First-principles data

diantimony tritelluride (space group Fdd2, orthorhombic) by PET-MAD-S 1.6 (machine-learned potential) → volume 34.2 Å^3/atom; vs experiment: Sb2Te3 (R-3m): volume = 31.97 Å³/atom (302 K, diffraction)
B3N2P (space group I-4m2, tetragonal) by PET-OMAD-S (machine-learned potential) → volume 7.6 Å^3/atom
Sc2AgGa2 (space group P4/mbm, tetragonal) by r2SCAN → volume 18.9 Å^3/atom
Mg3Se2Te (space group Cm, monoclinic) by PBEsol+D3(BJ) → volume 27.9 Å^3/atom
FeCuSb2Te2 (space group Pmc2_1, orthorhombic) by PBEsol (remark: not the ground state) → volume 27.6 Å^3/atom
NaLi2Sc6Nb3N12 (space group Fmm2, orthorhombic) by r2SCAN+D3(BJ) → volume 11.0 Å^3/atom
Hf5TiCo4Li6 (space group Amm2, orthorhombic) by MACE-MPA-0 (machine-learned potential) → volume 16.6 Å^3/atom
LuH2Br (space group R-3m, rhombohedral) by BEEF-vdW → volume 15.6 Å^3/atom
Mg5SeS3Te (space group Cm, monoclinic) by PBEsol → volume 19.6 Å^3/atom
SrV2O6 (space group C2/m) by PBEsol → volume 12.9 Å^3/atom; vs experiment: SrV2O6 (Pnma): volume = 12.49 Å³/atom (diffraction)
HfTa4C4 (space group I4/m, tetragonal) by r2SCAN → volume 12.5 Å^3/atom
AgAlSTe (space group I212121) by PBEsol (remark: doubtful: two programs disagree under PBEsol) → volume 24.9 Å^3/atom
Y4Ru2Ag (space group R-3m, rhombohedral) by r2SCAN → volume 23.1 Å^3/atom
Rb2TiBr2Cl4 (space group I4/mmm, tetragonal) by r2SCAN → volume 29.4 Å^3/atom
KAgReBrCl5 (space group P1, triclinic) by r2SCAN → volume 29.2 Å^3/atom
Y2Re3NiSi4 (space group P-4m2) by HSE06 → volume 16.4 Å^3/atom
CuAgIn2Sb2S8 (space group Imm2, orthorhombic) by r2SCAN+D3(BJ) → volume 21.9 Å^3/atom
PbCdSn2Se2S2 (space group C2/m) by r2SCAN → volume 25.7 Å^3/atom
La5Ag3 (space group P4/mmm, tetragonal) by MACE-MPA-0 (machine-learned potential) → volume 30.1 Å^3/atom
SrSnZnSb2 (space group Cmc21) by PBEsol (remark: doubtful: it relaxed to a cell whose proportions differ from the given one's by over 8%) → volume 28.2 Å^3/atom
CdPbS2 (space group P4/mmm, tetragonal) by LDA → volume 22.4 Å^3/atom
RbTl2ClBr2 (space group Cm, monoclinic) by PET-OMat-S (machine-learned potential) → volume 38.6 Å^3/atom
Y3BiTe2 (space group C2/m, monoclinic) by r2SCAN → volume 30.1 Å^3/atom
BaAg2SnS2Se2 (space group C2) by HSE06 → volume 27.2 Å^3/atom